Calculated properties

NaAgAl2S4 in I-4 by DFT-HSE06 (remark: without LO-TO splitting) → maximum zone-center phonon frequency (no LO-TO splitting) 445 cm^-1
K2CdTe2 in Ibam by DFT-r2SCAN (remark: doubtful) → electron effective mass 0.24 m_e
AlPO4 in Cmmm by DFT-HSE06 → atomic volume 8.0 Å³/atom [experiment: AlPO4 (P3221): volume = 12.88 Å³/atom (298 K, diffraction)]
h-BN in P63/mmc, -0.75% uniaxial strain along [1-100] by rVV10 → total energy per atom referenced to zero strain 1.327 meV/atom, axial stress under uniaxial loading (tensile positive) -6.247 GPa
tetragonal yttrium niobate, -0.75% uniaxial deformation along [001] by MACE-MPA-0 (machine-learned potential) → total energy per atom referenced to zero strain 0.370 meV/atom, axial stress under uniaxial loading (tensile positive) -1.220 GPa
MgTa2C (magnesium tantalum carbide) in P6_3/mmc by revTPSS → atomic volume 15.5 Å³/atom
1T-tin diselenide, +2.25% uniaxial deformation along [1-100] by r2SCAN+D3(BJ) → atomic volume 26.6 Å³/atom [experiment: unstrained SnSe2 (P-3m1): volume = 25.73 Å³/atom (diffraction)]
In4AlSb5 (indium aluminum antimonide) in I-4 by r2SCAN+D3(BJ) → atomic volume 33.4 Å³/atom